## RbK3Li12Si4O16 (I4/m, no. 87)
DD-r²SCANH with spin-orbit coupling results
minimum direct energy gap less the fundamental gap with the dielectric-dependent hybrid DD-r²SCANH: 0.14 eV

## orthorhombic BiFeO3
HSE06 hybrid DFT results
magnetization M: 0.00 Bohr magnetons per atom
experiment: BiFeO3 (perovskite): saturation moment per atom 0.01 μB (in a saturating field, 5 K, weak ferromagnetism of canted antiferromagnet, epitaxial film, SQUID magnetometry)

## Ti2FeRu3Rh2B2 (Pbam, no. 55)
r2SCAN meta-GGA results
magnetization M: 0.00 Bohr magnetons per atom
experiment: Ti2FeRu3Rh2B2 (P4/mbm): saturation moment per atom 0.17 μB (5 K, at 7 T)

## CeFe4Al8(100) surface (I4/mmm, no. 139)
RPBE results
RPBE adsorption energy of H: -0.559 eV

## Ba16CdMn7I48 (P-1, no. 2)
r²SCAN+U+rVV10 results
elastic shear modulus: 9 GPa
Young's modulus E: 24 GPa

## Cd4Te3Se(010) surface (Pmm2, no. 25)
HSE06, as a correction to r²SCAN+rVV10 results
IP_HSE06: 5.76 eV
electron affinity (EA) from the HSE06 hybrid functional: 4.37 eV

## FeSe (I4/mmm, no. 139)
r²SCAN+rVV10 results
ρ: 4.51 g/cm³
E_coh: 4.15 eV atom⁻¹
experiment: FeSe (P4/nmm): density 6.78 g/cm³, cohesive energy 707 kJ/mol (heats of formation)

## TaRe2B (Cmcm, no. 63)
r2SCAN meta-GGA results
volume: 13.1 A^3/atom

## CuTaS3 (Pnma, no. 62)
an optimally tuned hybrid (PBE-based) results
optimally tuned short-range exact-exchange fraction: 23.5 %
WF spread Ω for the orbital used to tune the hybrid: 2.39 Å²

## Na4Sn3S8 (C2/c, no. 15)
r2SCAN meta-GGA results
magnetization M: 0.00 Bohr magnetons per atom

## Ta3Al2C (P4132)
r2SCAN meta-GGA results
surface energy γ of the lowest-energy face in its most stable termination: 2.12 J m-2
work function Φ for the most stable facet and termination: 4.48 eV

## Eu2Ni2Hg (Cmmm, no. 65)
r2SCAN meta-GGA results
formation energy per atom: -0.28 eV atom⁻¹

## Heusler ScNi2Sn (Fm-3m, no. 225)
r2SCAN meta-GGA results
volume: 15.0 A^3/atom
experiment: volume 15.10 Å³/atom (diffraction)

## Na2Mo2O5(SeO3)2 (C2/c)
HSE06 hybrid DFT results
volume: 13.7 A^3/atom

## NbSeBr3 (P2/c)
r²SCAN+rVV10 results
ρ: 4.83 g/cm³
decomposition energy ΔE_d (compound minus competing phases): -2 meV per atom
E_coh: 3.77 eV atom⁻¹

## Y3Cu2Ga9(130) surface (Immm, no. 71)
r2SCAN meta-GGA results
γ_surf: 1.00 J m-2

## Ba24Sr11InO36 (Pm, no. 6)
r2SCAN meta-GGA results
formation energy per atom: -2.76 eV atom⁻¹

## Li2ZnW2O8 (P-1)
r²SCAN+U results
volume: 10.5 A^3/atom

## La3SnO (Pm-3m, no. 221)
r²SCAN+rVV10 results
ρ: 7.17 g/cm³
decomposition energy ΔE_d (compound minus competing phases): -13 meV per atom
E_coh: 5.52 eV atom⁻¹
N(E_F): 0.89 per eV per atom

## TaB (I41/amd)
r2SCAN meta-GGA results
magnetization M: 0.00 Bohr magnetons per atom

## SiS2 (P2_1/c, no. 14)
r²SCAN+rVV10 results
formation energy per atom: -0.75 eV atom⁻¹
experiment: SiS2 (Ibam): formation enthalpy -250 kJ/mol (298 K, thermochemical tables)

## tetragonal perovskite SrHfO3, yttrium at the hafnium position (YHf)
the study of a defect (r²SCAN, against HSE06's band edges, with one trapped carrier's self-interaction removed) results
ΔE_f of the defect at midgap under optimal growth conditions for its formation: -0.09 eV

## ZrTiIr (Imma, no. 74)
r2SCAN meta-GGA results
ρ: 10.48 g/cm³
decomposition energy ΔE_d (compound minus competing phases): -48 meV per atom
E_coh: 6.67 eV atom⁻¹
N(E_F): 0.72 per eV per atom

## HfTiAs(001) surface (I4/mmm, no. 139)
the study of adsorption in HSE06+D4 (starting from r²SCAN's structures) results
E_ads(H) from HSE06+D4: -0.74 eV
E_ads(N) from HSE06+D4: -0.82 eV
HSE06+D4 adsorption energy difference (H minus N): 0.09 eV